Simulation summary

When tetragonal Cd2HgSeTe2 (space group I-4m2) is calculated with DFT-PBEsol, the lowest optical phonon frequency at Γ (imaginary shown as negative) is 24.64 cm⁻¹. When hexagonal GeC (space group P63/mmc) is calculated with MACE-MPA-0+D3(BJ) (machine-learned potential), the lowest optical phonon frequency at Γ (imaginary shown as negative) is -76.40 cm⁻¹. When tetragonal TiO2 (space group P42/nmc) is calculated with DFT-PBEsol, the lowest optical phonon frequency at Γ (imaginary shown as negative) is -101.9 cm⁻¹, the mean clamped-ion dielectric constant is 8.083, the zero-frequency electronic refractive index (directional average) is 2.843 and the linear birefringence (e-ray index minus o-ray index) is -0.446. Measurements on TiO2 (anatase, I41/amd) find a refractive index of 2.5612 (at 589.3 nm). Measurements on TiO2 (rutile, P42/mnm) find an electronic permittivity of 7.3 (square of refractive index) and a size of the birefringence of 0.28 (single crystal, synthetic). We ran SevenNet-0 (machine-learned potential) on hexagonal LaAuO2 (space group P-6m2) (remark: doubtful: it relaxed to a cell whose proportions differ from the given one's by over 8%) and found that its lowest optical phonon frequency at Γ (imaginary shown as negative) is -104.7 cm⁻¹. When cubic Na3CaLuSe4 (space group P-43m) is calculated with DFT-PBEsol, the lowest optical phonon frequency at Γ (imaginary shown as negative) is 35.68 cm⁻¹, the mean clamped-ion dielectric constant is 4.364, the zero-frequency electronic refractive index (directional average) is 2.089 and the linear birefringence (e-ray index minus o-ray index) is 0.000. We ran SevenNet-l3i5 (machine-learned potential) on orthorhombic ZrNbTi2O8 (space group C222) and found that its lowest optical phonon frequency at Γ (imaginary shown as negative) is 60.81 cm⁻¹. We ran PET-OMAD-S (machine-learned potential) on a two-dimensional (2D) nanosheet of NbWTe4 (under an in-plane biaxial strain of -1.5%) and found that its lowest optical phonon frequency at Γ (imaginary shown as negative) is 67.73 cm⁻¹. We ran DFT-PBE on wurtzite GaSb and found that its lowest optical phonon frequency at Γ (imaginary shown as negative) is 37.71 cm⁻¹. We ran MACE-MPA-0+D3(BJ) (machine-learned potential) on rhombohedral PbSiAs2 (space group R3m) ((0001) plane strained biaxially by +0.75%) and found that its lowest optical phonon frequency at Γ (imaginary shown as negative) is -26.05 cm⁻¹. When cubic TiS2 (space group Fd-3m) ((001) plane strained biaxially by +0.75%) is calculated with DFT-PBE, the lowest optical phonon frequency at Γ (imaginary shown as negative) is -83.29 cm⁻¹. When orthorhombic CdHgSTe (space group Pmm2) is calculated with DFT (LDA), the lowest optical phonon frequency at Γ (imaginary shown as negative) is 25.57 cm⁻¹. We ran DFT-PBEsol on LiAlS2 (space group P3m1) (-1.5% biaxial strain in the (0001) plane) and found that its lowest optical phonon frequency at Γ (imaginary shown as negative) is 71.92 cm⁻¹. When trigonal Ca2PbBr6 (space group P-3m1) is calculated with DFT-PBE, the lowest optical phonon frequency at Γ (imaginary shown as negative) is 35.01 cm⁻¹. We ran DFT-PBE on baddeleyite-type HfO2 and found that its lowest optical phonon frequency at Γ (imaginary shown as negative) is 109.5 cm⁻¹, its mean clamped-ion dielectric constant is 4.805 and its zero-frequency electronic refractive index (directional average) is 2.192. In the lab, HfO2 (monoclinic, P21/c) shows a refractive index of 2.01 (film, at 550 nm, spectroscopic ellipsometry). In the lab, HfO2 (phase not stated) shows an electronic permittivity of 4 (refractive index squared). When Li2AgTaO4 (space group P-6m2) is calculated with PET-MAD-S 1.6 (machine-learned potential), the lowest optical phonon frequency at Γ (imaginary shown as negative) is -94.69 cm⁻¹. We ran DFT-r2SCAN on tetragonal CsO2 (space group I4/mmm) (6 GPa) and found that its lowest optical phonon frequency at Γ (imaginary shown as negative) is 197.6 cm⁻¹. We ran PET-MAD-S 1.6 (machine-learned potential) on Sr3GeSe4 (space group Pm-3m) and found that its lowest optical phonon frequency at Γ (imaginary shown as negative) is -151.5 cm⁻¹. When monoclinic GeSSe (space group C2) is calculated with PET-OMAD-S (machine-learned potential), the lowest optical phonon frequency at Γ (imaginary shown as negative) is 76.09 cm⁻¹. We ran DFT-PBEsol on cubic NiNaF3 (space group Pm-3m) (remark: doubtful) and found that its lowest optical phonon frequency at Γ (imaginary shown as negative) is 12.81 cm⁻¹. We ran r2SCAN+D4 on beta-Si3N4 (space group P63/m) and found that its lowest optical phonon frequency at Γ (imaginary shown as negative) is 184.2 cm⁻¹ and its mean clamped-ion dielectric constant is 3.997. Experimentally, it has an electronic permittivity of 4. When tetragonal La2GaAlS6 (space group P4/mmm) is calculated with MACE-MPA-0 (machine-learned potential), the lowest optical phonon frequency at Γ (imaginary shown as negative) is -107.2 cm⁻¹. When orthorhombic InGaTe2 (space group I222) ((001) plane strained biaxially by -4.5%) is calculated with PET-MAD-S 1.6 (machine-learned potential), the lowest optical phonon frequency at Γ (imaginary shown as negative) is -41.53 cm⁻¹. We ran MACE-MPA-0 (machine-learned potential) on tetragonal Sr2ZrPbO6 (space group P4/mmm) and found that its lowest optical phonon frequency at Γ (imaginary shown as negative) is -178.7 cm⁻¹. When CsCl-type AlPd (-0.8% [110] uniaxial strain) is calculated with MEAM (force field), the lowest optical phonon frequency at Γ (imaginary shown as negative) is 253.0 cm⁻¹. We ran DFT-PBE on orthorhombic VMoSi2 (space group Pmmm) and found that its lowest optical phonon frequency at Γ (imaginary shown as negative) is -130.2 cm⁻¹. We ran DFT-PBEsol on zinc-blende InAs (space group F-43m) ((001) biaxial strain, ε_∥ = -2.4%, ε_⊥ = 0) and found that its lowest optical phonon frequency at Γ (imaginary shown as negative) is 225.1 cm⁻¹. When fluorite-type NiSi2 is calculated with PET-MAD-S 1.6 (machine-learned potential), the lowest optical phonon frequency at Γ (imaginary shown as negative) is 324.5 cm⁻¹. We ran PET-MAD-S 1.6 (machine-learned potential) on Rb2Mg2SbBi (space group P4mm) (+2% uniaxial strain along [001]) and found that its lowest optical phonon frequency at Γ (imaginary shown as negative) is 59.21 cm⁻¹. We ran PET-OMAD-S (machine-learned potential) on GeSbCl (space group P3m1) (remark: doubtful: it relaxed to a cell whose proportions differ from the given one's by over 8%) and found that its lowest optical phonon frequency at Γ (imaginary shown as negative) is 63.49 cm⁻¹. We ran PBEsol+D3(BJ) on trigonal Al2NP (space group P3m1) ((0001) biaxial strain, ε_∥ = +2%, ε_⊥ = 0) and found that its lowest optical phonon frequency at Γ (imaginary shown as negative) is 142.2 cm⁻¹. We ran DFT-PBE on rhombohedral Mg2SnSiO6 (space group R3) (+3.6% [0001] uniaxial strain, lateral dimensions fixed) and found that its lowest optical phonon frequency at Γ (imaginary shown as negative) is 176.0 cm⁻¹, its mean clamped-ion dielectric constant is 3.579, its zero-frequency electronic refractive index (directional average) is 1.892 and its linear birefringence (e-ray index minus o-ray index) is -0.098. We ran DFT-PBE on AuAsO2 (space group P4mm) and found that its lowest optical phonon frequency at Γ (imaginary shown as negative) is -34.73 cm⁻¹.